ilmenite-type nickel titanium trioxide by r2SCANh (remark: in its own antiferromagnetic order) → total magnetic moment per atom 0.00 Bohr magnetons per atom [experimental value: saturation moment per atom 0.446 μB (in a saturating field, 1.5 K, pulsed-field magnetisation)]
Na7Co2O6 in C2/c, No. 15 by PBE0 → computed lowest direct bandgap 3.22 eV
muriate of potash by AM05 → shear modulus (isotropic average) 9.11 GPa, E (polycrystalline average) 22.9 GPa, orientation-averaged Poisson's ratio 0.255, elastic tensor component C11 34.6 GPa, elastic tensor component C12 6.1 GPa, elastic tensor component C13 6.1 GPa [experimental value: shear modulus 9.51 GPa (isotropic average of measured elastic constants), Young's modulus 24 GPa (298 K, forged single crystal), Poisson's ratio 0.27 (sylvite, isotropic polycrystal average), C11 40.69 GPa (NaCl type, single crystal, 298 K, adiabatic), C12 7.11 GPa (NaCl type, single crystal, 298 K, adiabatic)]
CsTbCdSe3 in Cmcm, No. 63, on the r2SCAN+rVV10 structure by TASK (remark: 4f levels left out) → computed bandgap energy 3.65 eV [experimental value: band gap 2.6 eV (single crystal, (001) face)]
TiP-type molybdenum monocarbide by r2SCANh → enthalpy of formation 0.10 eV/atom [experimental value: MoC (phase not stated): formation enthalpy -0.148 eV/atom (298.15 K)]
Tl2Hg3S4 in C2/c, No. 15, on the r2SCAN+rVV10 structure by r2SCANh → computed bandgap energy 2.34 eV [experimental value: optical gap 2.05 eV (at an unstated temperature)]
layered perovskite strontium pyroniobate in Cmc21, No. 36 by r2SCANh → cell length a 3.951 Å, length of lattice vector b 26.840 Å, lattice parameter c 5.720 Å [experimental value: a = 3.933, b = 26.726, c = 5.683 Å (diffraction, on the paper's own axes)]
rocksalt ytterbium(II) sulfide in Fm-3m, No. 225 by r2SCAN+D4 → zone-centre transverse optical phonon frequency 232 cm-1 [experimental value: zone-centre TO phonon 199 cm⁻¹ (IR)]
orthoferrite samarium ferrite in Pnma, No. 62 by revPBE+D3 → mean atomic volume 11.7 Å³ per atom [experimental value: volume 11.64 Å³/atom (296 K, diffraction)]
Cu2O(SO4) in C2/m by vdW-DF-cx → mean atomic volume 11.9 Å³ per atom [experimental value: volume 11.94 Å³/atom (diffraction)]
triclinic cupric tungstate by PBEsol, Reuss's bound, as under hydrostatic pressure → bulk modulus K 67 GPa [experimental value: bulk modulus 139 GPa (triclinic cuproscheelite, high-pressure powder x-ray diffraction)]
wolframite-type magnesium wolframate by vdW-DF-cx → enthalpy of formation -2.54 eV/atom [experimental value: formation enthalpy -2.6227 eV/atom (298 K, drop solution calorimetry)]
zinc monoxide by B3LYP → mean atomic volume 12.3 Å³ per atom [experimental value: volume 11.90 Å³/atom (298 K, diffraction)]
Ta4AlC3 in P63/mmc, No. 194 by LAK → cell length a 3.106 Å, lattice parameter c 24.735 Å [experimental value: a = 3.09, c = 23.71 Å (β, 413 MAX phase)]
TlHgCl3 in Pnma, No. 62 by BLYP (remark: it relaxed far from the starting structure) → mean atomic volume 38.9 Å³ per atom
NbS2Cl2 in C2/m, No. 12 by vdW-DF-cx → cell length a 6.216 Å, length of lattice vector b 11.058 Å, lattice parameter c 6.688 Å, unit cell parameter beta 110.80 ° [experimental value: a = 6.278, b = 11.091, c = 6.693 Å (crystal structure determination, on the paper's own axes)]
cubic Laves phase HfV2 by PBE+D3 → longitudinal sound speed c_l 4.03 km s⁻¹, S-wave velocity V_S 0.673 km s⁻¹, Debye temperature 91.4 K [experimental value: Debye temperature 187 K (Laves phase, calorimetric)]
zinc-blende AlAs in F-43m by GGA-PBEsol → bulk modulus K 72 GPa [experimental value: bulk modulus 74 GPa (X-ray diffraction in a diamond anvil cell)]
BaV2O6·H2O in P212121 by optB88-vdW → enthalpy of formation -2.42 eV/atom
La4FeSb2S10 in Pbcm, No. 57 by BLYP → μ_spin(Fe) 3.07 Bohr magnetons
Nd2Te3 in Pnma by optB88-vdW → mean atomic volume 32.9 Å³ per atom [experimental value: volume 31.72 Å³/atom (153 K, diffraction)]
rocksalt rubidium bromide in Fm-3m, No. 225 by rVV10 → shear modulus (isotropic average) 7.36 GPa, E (polycrystalline average) 19.2 GPa, orientation-averaged Poisson's ratio 0.302, elastic tensor component C11 41.2 GPa, elastic tensor component C12 3.6 GPa, elastic tensor component C13 3.6 GPa [experimental value: shear modulus 6.46 GPa, Young's modulus 17 GPa (polycrystal, 298 K), Poisson's ratio 0.298 (NaCl structure, polycrystal, 298 K, Voigt-Reuss-Hill average of single-crystal constants, from single-crystal elastic constants), C11 31.52 GPa (cubic, single crystal, 300 K), C12 4.8 GPa (single crystal)]
perovskite lanthanum indium oxide by BLYP → enthalpy of formation -2.55 eV/atom
α-stannous selenide in Pnma, No. 62, on the r2SCAN+rVV10 structure by r2SCAN+rVV10 with independent particles and HSE06's gap (remark: at long wavelengths) → optical index n 3.84, n_max − n_min 0.190 [experimental value: refractive index 3.595 (long-wavelength limit, n infinity)]